Formula  Symmetry  System  lab value  Method  Remark  Result
cesium lead chloride CsPbCl₃  No. 160  -1% biaxial strain in the (0001) plane  -  SevenNet-l3i5 (machine-learned potential)  doubtful; without LO-TO splitting  top zone-centre optical mode 121 cm⁻¹
rhenium copper chloride ReCu₂Cl₆  No. 148  -  -  rSCAN  not the ground state; doubtful  electron effective mass 1.60 m0
tantalum ruthenium oxide TaRu₃O₈  No. 65  -  -  GGA-PBE  -  theoretical density 7.667 g cm⁻³; mean nearest-neighbour distance 1.975 Å; lattice parameter a 6.610 Å; b-axis length 6.729 Å; unit cell dimension c 5.962 Å; ⟨d⟩ from the Ta site to its 6 NNs 2.011 Å
O₄SnTe  No. 65  -  -  GW (G0W0 from PBE)  -  theoretical minimum vertical band gap 2.390 eV
Ti-Ta-Co compound TiTaCo₆  No. 123  -  -  EAM (force field)  -  Voigt–Reuss–Hill shear modulus 67.95 GPa; isotropic Young's modulus in the Voigt–Reuss–Hill (VRH) scheme 181.6 GPa; elastic stiffness constant C11 236.8 GPa; elastic stiffness constant C12 166.9 GPa; elastic stiffness constant C13 157.1 GPa; elastic stiffness constant C33 230.8 GPa
GeHfO₃  No. 38  at 6 GPa  -  PET-OMAD-S (machine-learned potential)  -  average volume per atom 13.1 Å³ per atom
Sn5S4Se  Immm  -  SnS0.8Se0.2 (alloy, orthorhombic, Pnma): smallest direct gap 1.2 eV (film, UV-Vis transmission)  SCAN  -  theoretical band gap 0.00 eV
CdI2-type PtSe₂  -  +2.4% biaxial strain in the (0001) plane  -  optB88-vdW  doubtful: it relaxed to a cell whose proportions differ from the given one's by over 8%; without LO-TO splitting  top zone-centre optical mode 208 cm⁻¹
ordered Ga₀.₅Al₀.₅BN₂  No. 8  -1% biaxial strain in the (100) plane  -  GGA-PBEsol  -  hole effective mass (harmonic mean over directions) 0.762 m0; elastic strain energy 3.248 meV/atom; mean in-plane normal stress in the tension-positive convention -6.145 GPa
tantalum niobium titanium carbide Ta₃Nb₄TiC₄  No. 156  -  -  GGA-PBEsol  -  E_form -0.60 eV atom⁻¹
ordered In₀.₂Ga₀.₄Al₀.₄N  No. 160  -1.5% uniaxial strain along [1-100]  -  GGA-PBEsol  -  hole effective mass (harmonic mean over directions) 0.613 m0; elastic strain energy 2.114 meV/atom; σ (uniaxial, tension positive) -3.687 GPa
Y2Sc2InN5  R3m  -2.25% uniaxial strain along [0001]  -  WC  -  theoretical minimum vertical band gap 1.224 eV
MgZnO2  R-3m  -  -  PBEsol+D3(BJ)  -  average volume per atom 9.3 Å³ per atom
ordered In₀.₃₇₅Ga₀.₆₂₅Se  -  2D sheet, +2% biaxial strain in its plane  -  GGA-PBE  -  electron effective mass 0.16 m0
ordered ZnS₀.₂₅Se₀.₅Te₀.₂₅  No. 25  +2% uniaxial strain along [100]  -  GLLB-SC  -  electron effective mass 0.14 m0
Sn2Ge5Si  R3m  -3% biaxial strain in the (0001) plane, other dimensions held  -  GFN1-xTB (tight binding)  -  elastic strain energy 21.15 meV/atom; mean in-plane normal stress in the tension-positive convention -4.599 GPa
strontium gallium niobium oxide Sr₂GaNbO₆  No. 225  -  Sr2GaNbO6 (I4/m): band gap 3.8 eV (powder, diffuse reflectance)  HSE  -  theoretical band gap 4.91 eV
Pb₄S₄SnTe  No. 160  +4.5% uniaxial strain along [010], other dimensions held  -  PET-OMat-S (machine-learned potential)  -  elastic strain energy 11.66 meV/atom; σ (uniaxial, tension positive) 2.827 GPa
ordered Zn₀.₅Cd₀.₅Ga₂O₄  No. 216  -  -  GFN1-xTB (tight binding)  -  average volume per atom 11.9 Å³ per atom
ruthenium iridium silicide RuIr₃Si₈  No. 12  -  -  GGA-PBEsol  -  E_form -0.50 eV atom⁻¹
Hf-Ta compound Hf₄Ta₃  No. 44  -  -  AM05  -  density of electronic states g(E) within roughly 0.2 eV on either side of the Fermi level 1.283 states/eV per atom
MnSe  R-3m  at 2 GPa  -  HSE  -  largest on-site spin moment 4.427 Bohr magnetons
copper indium gold sulfide Cu₆InAuS₄  No. 148  -  -  PET-OMAD-S (machine-learned potential)  without LO-TO splitting  top zone-centre optical mode 259 cm⁻¹
yttrium aluminum germanide YAl₂Ge₂  No. 164  -  -  WC  -  density of electronic states g(E) within roughly 0.2 eV on either side of the Fermi level 0.307 states/eV per atom
titanium platinum silicide Ti₃PtSi₄  No. 6  -4.5% uniaxial strain along [001]  -  MACE-MPA-0 (machine-learned potential)  -  average volume per atom 14.4 Å³ per atom
NiAs-type CrTe  P63/mmc  -  ordered moment 2.45 μB (NiAs type, for Cr)  GGA-PBEsol  not the ground state  density of electronic states g(E) within roughly 0.2 eV on either side of the Fermi level 1.202 states/eV per atom; avg. Fermi velocity v_F 3.020 10⁵ m/s; largest on-site spin moment 3.638 Bohr magnetons
tantalum ruthenium phosphide Ta₃Ru₃P₂  No. 6  -  -  DFT-LDA  -  average volume per atom 14.7 Å³ per atom
Ti-Mo compound TiMo  No. 166  -  -  GGA-PBEsol  -  E_form 0.17 eV atom⁻¹
Cl₂LaLuS₂  No. 160  at 6 GPa  -  GGA-PBEsol  -  average volume per atom 22.0 Å³ per atom
aluminum tantalum oxide AlTaO₄  No. 36  -  -  GGA-PBE  -  theoretical minimum vertical band gap 3.464 eV
tin hafnium nitride SnHf₅N₈  No. 166  -3% biaxial strain in the (0001) plane  -  GGA-PBE  -  average volume per atom 12.9 Å³ per atom
Mn-Ru compound MnRu₃  No. 65  -  -  GGA-PBE  -  theoretical density 10.69 g cm⁻³; mean nearest-neighbour distance 2.573 Å; lattice parameter a 2.775 Å; b-axis length 4.529 Å; unit cell dimension c 8.856 Å; ⟨d⟩ from the Ru site to its 8 NNs 2.646 Å